First-principles data

monoclinic As$_4$Te$_4$SeS in P2/m / LDA (remark: without LO-TO splitting) / maximum zone-center phonon frequency (no LO-TO splitting) 229 cm-1
Sc4AsSb2Bi in P2/m, -2.4% biaxial strain in the (001) plane / r2SCAN / longest Sb bond length in the first coordination shell 2.976 Å / (001) out-of-plane strain 2.238 %
hexagonal CsCaCO$_3$F in P-6m2 / LDA / direction-averaged optical dielectric constant 2.687 / zero-frequency electronic refractive index (directional average) 1.639 / optical birefringence (extraordinary minus ordinary) -0.120
CsGaNH in P3m1 / M06 / computed band gap E$_g$ 2.83 eV
ScSbNi2O6 in R3 / r²SCAN+rVV10 (remark: not the ground state) / largest local magnetic moment (spin contribution) 1.678 μ_B [lab value: ordered moment 1.87 μB (trigonal corundum-related Ni3TeO6 type, for Ni, 1.7 K, neutron powder diffraction)]
cubic Sr$_2$LuAsO$_6$ in Fm-3m / PBEsol / atomic volume 12.7 Å^3/atom
monoclinic intermetallic PtPdIn in C2/m / PET-OMat-S (machine-learned potential) / heat of formation -0.47 eV/atom
rhombohedral MgVI$_4$ (magnesium vanadium iodide) in R-3m, [11-20] axis strained by +3.6%, remaining dimensions unchanged / rVV10 (remark: without LO-TO splitting) / maximum zone-center phonon frequency (no LO-TO splitting) 258 cm-1
orthorhombic Cs$_3$Au$_2$Br (cesium gold bromide) in Immm / vdW-DF3-opt1 / computed direct gap E$_g$,dir 2.682 eV
LiCaSb in P4/nmm / r2SCAN / computed direct gap E$_g$,dir 1.194 eV
hexagonal intermetallic NbNi$_2$ in P6/mmm, with the lattice vectors of MoNi$_2$ / PBEsol (remark: doubtful) / softest optical mode frequency at q = 0 (negative if unstable) -37.02 cm-1
In5PAsSb3 in R3m / PBEsol / atomic volume 31.4 Å^3/atom
tetragonal intermetallic TiIr$_2$Ga in I4/mmm / PBEsol / heat of formation -0.79 eV/atom
monoclinic In$_5$P$_2$As$_3$ in C2 / HSE06 / computed band gap E$_g$ 0.77 eV [lab value: In5P2As3 (alloy, F-43m): band gap 0.79 eV (film, 77 K, photoluminescence)]
tetragonal SrPdAuSi$_2$ (strontium palladium gold silicide) in I-4m2, -1.2% uniaxial strain parallel to [110] / HSE06 (remark: without LO-TO splitting) / maximum zone-center phonon frequency (no LO-TO splitting) 335 cm-1
tetragonal intermetallic Sc$_2$RuPt in P4/mmm, +3% biaxial strain parallel to (100) / PET-OMAD-S (machine-learned potential) / softest optical mode frequency at q = 0 (negative if unstable) 110.4 cm-1
rhombohedral intermetallic CoAl$_4$ in R-3m / HSE06 (remark: doubtful: the run may have ended in a false, metastable or unconverged electronic or spin state) / near-Fermi-level density of states (DOS, window half-width ≈ 0.2 eV) 0.236 states/eV per atom / spin polarisation of the electronic states near the Fermi level -1.84 % / largest local magnetic moment (spin contribution) 1.666 μ_B
orthorhombic Hg$_4$MnSe$_2$Te$_3$ in Imm2 / r²SCAN+rVV10 (remark: not the ground state; doubtful: it includes the strain energy of another functional's geometry) / heat of formation -0.25 eV/atom
hexagonal nickel dioxide in P6$_3$mc, -1.5% biaxial strain parallel to (0001) / rVV10 (remark: doubtful: it relaxed to a cell whose proportions differ from the given one's by over 8%) / softest optical mode frequency at q = 0 (negative if unstable) 35.03 cm-1
AgZnGe in F-43m / vdW-DF3-opt1 / heat of formation 0.16 eV/atom
orthorhombic intermetallic ScZnGaAl in Pmmm / PBEsol (remark: without LO-TO splitting) / maximum zone-center phonon frequency (no LO-TO splitting) 322 cm-1
orthorhombic YWO$_4$ (yttrium tungsten oxide) in Cmmm / AM05+U+SOC (remark: doubtful: a missing or small moment may come from starting with too little spin, or none) / near-Fermi-level density of states (DOS, window half-width ≈ 0.2 eV) 0.439 states/eV per atom
rhombohedral mercuric oxide in R3m / MACE-MPA-0 (machine-learned potential) (remark: doubtful: it relaxed to a cell whose proportions differ from the given one's by over 8%) / atomic volume 18.7 Å^3/atom [lab value: HgO (Imm2): volume 16.13 Å³/atom (diffraction)]
orthorhombic SrCaMg$_4$In$_2$Sn$_2$ in Amm2 / r²SCAN+D3(BJ) (remark: doubtful: it includes the strain energy of another functional's geometry) / heat of formation -0.44 eV/atom